Simulation summary

Calculations on C₁₈H₁₅NO₂ (space group P2₁, no. 4) with r2SCAN+D4 (remark: doubtful: the cell isn't fully relaxed) yield an atomic volume of 9.3 Å3/atom. In the lab, it shows a volume of 9.53 Å³/atom (193 K, diffraction).

Calculations on LiMgPdSn-type CoFeCrGe (+1.6% biaxial strain in the (001) plane) with DFT (PBEsol) yield a net magnetic moment μ of 0.75 Bohr magnetons per atom. In the lab, unstrained CoFeCrGe (F-43m) shows a saturation moment per atom of 0.75 μB (polycrystal, 5 K, M(H) in a PPMS).